Relaxed structures from a DFT study of Cu on Ta's site in Ta3N5 (Cmcm)

They can include metastable forms and reference structures, such as a clean host or a free molecule. Learned potentials proposed many of the starting structures, and made any amorphous part.

A periodic cell (CuN50Ta29, charge -2), relaxed in DD-RSH-CAM with forces of up to 0.18 eV/Å left:
80
Lattice="0 -10.2616 0 0 0 10.2984 -9.6807 -5.1308 0" pbc="T T T"
Ta -7.725 -11.618 0.608
Ta -3.858 -11.618 0.621
Ta -9.676 -6.484 0.622
Ta -5.811 -6.491 0.624
Ta -1.942 -6.488 0.612
N -9.68 -12.212 0.74
N -5.797 -12.229 0.766
N -7.747 -7.088 0.782
N -3.881 -7.1 0.765
N -1.934 -1.956 0.782
N -7.752 -9.773 1.221
N -3.886 -9.77 1.228
N -0.003 -9.768 1.228
N -5.8 -4.64 1.224
N -1.935 -4.643 1.22
N -0.002 -2.496 2.549
N -7.731 -12.668 2.572
Ta -7.767 -8.259 2.575
Ta -3.889 -8.243 2.578
Ta -0.011 -8.214 2.564
N -5.808 -7.565 2.571
N -1.952 -7.536 2.571
Ta -5.816 -3.11 2.579
Ta -1.937 -3.127 2.574
N -3.874 -2.432 2.573
N -9.679 -14.994 3.674
N -7.732 -9.798 3.947
N -3.865 -9.781 3.937
N -1.943 -4.667 3.944
N -5.81 -4.647 3.936
N -5.799 -12.244 4.389
N -7.74 -7.11 4.372
N -3.883 -7.111 4.386
N -0.002 -7.143 4.373
N -1.937 -1.982 4.376
Ta -3.857 -11.633 4.54
Ta -5.817 -6.496 4.546
Ta -7.756 -11.685 4.567
Ta -1.924 -6.551 4.568
Ta -9.675 -6.489 4.594
Ta -1.934 -3.774 5.747
Ta -7.738 -8.905 5.75
Ta -3.844 -8.875 5.771
Cu 0.001 -8.798 5.785
Ta -5.831 -3.744 5.774
N -7.715 -13.385 5.942
N -9.675 -8.292 5.897
N -5.809 -8.279 5.928
N -1.961 -8.252 5.948
N -3.86 -3.152 5.926
N -9.675 -5.612 6.312
N -7.754 -10.735 6.39
N -3.855 -10.739 6.367
N -5.82 -5.609 6.37
N -1.92 -5.603 6.39
N -5.778 -12.96 7.745
Ta -7.749 -12.288 7.705
Ta -3.847 -12.265 7.721
N -7.753 -7.803 7.733
Ta -1.908 -7.157 7.708
Ta -5.811 -7.135 7.728
Ta -9.67 -7.046 7.679
N -1.916 -2.665 7.731
N -3.896 -7.831 7.755
N -9.675 -12.818 7.895
N -7.713 -10.722 9.087
N -3.871 -10.73 9.084
N -9.672 -5.579 9.087
N -5.798 -5.598 9.085
N -1.959 -5.591 9.088
N -9.678 -8.26 9.55
N -5.824 -8.263 9.547
N -3.852 -3.131 9.545
N -7.717 -13.408 9.553
N -1.956 -8.282 9.552
Ta -7.766 -8.878 9.668
Ta -3.889 -8.872 9.673
Ta -0.004 -8.836 9.653
Ta -5.798 -3.741 9.673
Ta -1.922 -3.748 9.665

A periodic cell (CuN50Ta29, charge +2), relaxed in DD-RSH-CAM:
80
Lattice="0 -10.2616 0 0 0 10.2984 -9.6807 -5.1308 0" pbc="T T T"
Ta -7.657 -11.658 0.602
Ta -3.859 -11.626 0.632
Ta -5.814 -6.498 0.638
Ta -2.014 -6.525 0.607
N -0.001 -7.063 0.721
Ta -9.677 -6.501 0.666
N -5.779 -12.255 0.77
N -7.763 -7.117 0.792
N -3.899 -7.126 0.766
N -1.92 -1.988 0.796
N -9.679 -14.902 1.199
N -7.669 -9.814 1.233
N -3.865 -9.792 1.232
N -5.814 -4.661 1.228
N -2.027 -4.683 1.232
Ta -0.009 -8.103 2.381
N -7.726 -12.723 2.538
N -1.956 -7.592 2.534
N -0.001 -2.589 2.55
Ta -7.637 -8.34 2.558
Ta -3.87 -8.282 2.595
N -5.788 -7.6 2.573
Ta -5.832 -3.154 2.598
Ta -2.057 -3.209 2.563
N -3.895 -2.466 2.584
N -9.677 -15.065 3.847
N -7.684 -9.786 3.977
N -3.874 -9.792 3.955
N -5.823 -4.664 3.952
N -1.979 -4.656 3.972
N 0.001 -7.079 4.217
N -5.832 -12.269 4.397
N -7.707 -7.077 4.368
N -3.849 -7.132 4.386
Ta -9.676 -6.966 4.365
N -1.974 -1.951 4.38
Ta -7.785 -11.681 4.568
Ta -3.913 -11.635 4.556
Ta -1.89 -6.551 4.572
Ta -5.761 -6.502 4.569
N 0 -10.022 5.003
Ta -7.676 -8.91 5.786
Ta -3.821 -8.888 5.789
Ta -5.862 -3.755 5.791
Ta -2.006 -3.776 5.783
N -5.791 -8.291 5.939
N -9.675 -8.184 5.934
N -3.886 -3.165 5.938
N -7.747 -13.371 5.977
N -1.934 -8.235 5.973
Cu -0.001 -8.481 6.146
N -7.782 -10.729 6.391
N -3.849 -10.749 6.382
N -5.819 -5.619 6.385
N -1.907 -5.597 6.39
Ta -7.703 -12.253 7.737
Ta -3.872 -12.266 7.737
Ta -5.79 -7.14 7.745
Ta -1.957 -7.118 7.739
N -5.784 -12.965 7.756
N -7.734 -7.843 7.767
N -3.89 -7.833 7.765
N -1.941 -2.705 7.758
N -9.678 -12.763 7.912
Ta -9.675 -7.313 7.978
N -9.678 -5.643 8.994
N -3.855 -10.755 9.1
N -7.627 -10.734 9.097
N -5.82 -5.625 9.1
N -2.038 -5.602 9.098
N -7.734 -13.422 9.56
Ta -0.005 -8.873 9.607
N -9.679 -8.346 9.584
N -5.794 -8.287 9.565
N -1.94 -8.297 9.56
N -3.883 -3.154 9.561
Ta -7.654 -8.912 9.704
Ta -3.866 -8.904 9.686
Ta -5.817 -3.776 9.684
Ta -2.029 -3.78 9.707
